Calculated properties

When rock-salt CaSe (#225) is calculated with HSE06, the K0 is 50 GPa. Experiment gives CaSe (Fm-3m) a bulk modulus of 51 GPa.
When gamma-AlLiO2 is calculated with RPBE, the unit-cell edge length a is 5.283 Å and the c is 6.364 Å. Experimentally, it has a = 5.169, c = 6.268 Å.
We ran optB86b-vdW on monoclinic GeP (C2/m) and found that its unit-cell edge length a is 15.033 Å, its lattice parameter b is 3.673 Å, its c is 9.176 Å and its interaxial angle β is 99.87 degrees. Experiment gives GeP (C2/m) a = 15.195, b = 3.634, c = 9.194 Å (single crystal, single-crystal X-ray diffraction, on the paper's own axes).
When cubic diamond (C) (using the r²SCAN-relaxed structure) is calculated with QSGW with the vertex, the calculated smallest direct gap is 7.65 eV. When C (Fd-3m) is measured, the smallest direct gap is 7.3 eV (diamond, 298 K).
When ThSi (#62) is calculated with vdW-DF3-opt2, the average volume per atom is 24.0 Å³ per atom. Measurements on it find a volume of 24.08 Å³/atom (diffraction).
We ran BEEF-vdW on D022 Al3Ta and found that its formation energy is -0.33 eV atom⁻¹. In experiments on Al3Ta (I4/mmm), the formation enthalpy is -95.3 kJ/mol (298 K, Knudsen effusion mass spectrometry).
We ran PBE on Nb2Cs3AsSe11 (#9) and found that its formation energy is -0.78 eV atom⁻¹.
We ran LDA on MnRu2Ge (#225) and found that its m_spin(Mn) is 2.81 Bohr magnetons. As measured, MnRu2Ge (Fm-3m) has an ordered moment of 3.8 μB (for Mn, neutron diffraction).
We ran r²SCAN0 on CsCl-type RhY and found that its m_spin(Rh) is 0.54 Bohr magnetons.
We ran HSEsol on cubic EuF2 and found that its calculated smallest direct gap is 2.49 eV.
We ran B3LYP on K4GeP4S12 (#15) (at the r2SCAN+rVV10 geometry) (remark: it relaxed far from the starting structure) and found that its calculated energy gap is 3.45 eV. Experiment gives K4GeP4S12 (monoclinic) a band gap of 3.0 eV (single crystal).
We ran rev-vdW-DF2 on PrAlO3 (R-3c) and found that its modulus of elasticity in shear (isotropic) is 118 GPa, its isotropic Young's modulus is 294 GPa, its Poisson coefficient ν in the isotropic approximation is 0.249, its elastic stiffness coefficient c11 is 352 GPa, its elastic stiffness coefficient c12 is 132 GPa and its elastic stiffness coefficient c13 is 95.1 GPa.
When CdTmCsTe3 (#63) is calculated with MS2, the formation energy is -1.11 eV atom⁻¹.
We ran r²SCAN+D3 on A15 IrCr3 and found that its longitudinal sound velocity is 5.49 km s⁻¹, its vT is 3.18 km s⁻¹ and its θ_Debye is 446 K. In the lab, it shows a Debye temperature of 449 K (A15).
We ran PBE0 on fluorite CdF2 (Fm-3m) and found that its calculated energy gap is 5.90 eV. Experiment gives it a band gap of 7.8 eV (an indirect gap, at an unstated temperature).
When Cr (Im-3m) is calculated with revPBE+D3 (remark: in its own antiferromagnetic order), the net spin moment is 0.00 μ_B/atom.
We ran revPBE on orthorhombic PdSe2 (remark: it relaxed far from the starting structure; the highest of several in any direction) and found that its zone-centre longitudinal optic mode frequency is 241 cm-1.
We ran AM05 on scheelite-type BaWO4 (I41/a) and found that its unit-cell edge length a is 5.636 Å and its c is 12.684 Å. In experiments on it, a = 5.614, c = 12.715 Å (tetragonal).
When D022 Pt3V is calculated with PBEsol, the m_spin(V) is 0.48 Bohr magnetons. Experimentally, Pt3V (phase not stated) has an ordered moment of 1 μB (for V, 1.7 K, atomically ordered).
When tetragonal PdS is calculated with OFR2, the average volume per atom is 17.1 Å³ per atom. Measurements on it find a volume of 17.07 Å³/atom (diffraction).
When rock-salt RbBr (#225) (at the r2SCAN+rVV10 geometry) is calculated with G₀W₀@r²SCAN, the calculated energy gap is 7.41 eV. As measured, RbBr (Fm-3m) has a band gap of 7.4 eV (rocksalt).
We ran optB86b-vdW on rhombohedral BiI3 and found that its unit-cell edge length a is 7.546 Å and its c is 20.769 Å. When BiI3 (R-3) is measured, a = 7.525, c = 20.72 Å (rhombohedral layered, hexagonal setting, X-ray diffraction).
When HgCs2Cl4 (#62) is calculated with r2SCAN, the unit-cell edge length a is 9.939 Å, the lattice parameter b is 7.553 Å and the c is 13.663 Å. When it is measured, a = 9.789, b = 7.541, c = 13.418 Å (diffraction, on the paper's own axes).
We ran r²SCAN+D4 on spinel Fe2CdO4 (#227) and found that its average volume per atom is 11.7 Å³ per atom.
We ran r2SCAN on Fe3P (#82) and found that its formation energy is -0.26 eV atom⁻¹. In the lab, it shows a formation enthalpy of -39 kcal/mol (298 K).
When BiTeCl (#186) (at the r2SCAN+rVV10 geometry) is calculated with G0W0 and the Wannier-Mott model, for the lowest exciton, which may be dark or indirect (remark: with the binding by the Wannier–Mott model), the calculated optical gap E_opt is 2.04 eV. Experiment gives it a band gap of 0.77 eV (an absorption edge that doping may raise slightly, at 5 K, by infrared transmission, on thin flakes).
We ran optB86b-vdW on bütschliite K2CaC2O6 and found that its formation energy is -2.16 eV atom⁻¹.
When BaKB5O9 (#14) is calculated with PBE+D3, the calculated energy gap is 5.21 eV.
When half-Heusler BiPdEr is calculated with B3LYP, the elastic stiffness coefficient c33 is 121 GPa, the elastic stiffness coefficient c44 is 41.3 GPa and the elastic stiffness coefficient c66 is 41.3 GPa.
We ran BEEF-vdW on tetragonal TbPO4 and found that its K0 is 130 GPa.
We ran HSEsol on ZnEu2Ge2OS6 (#113) and found that its calculated smallest direct gap is 1.90 eV. In the lab, it shows a band gap of 2.35 eV (powder, diffuse reflectance).
When TaYBa2O6 (#225) is calculated with HSEsol, the high-frequency dielectric constant is 4.11.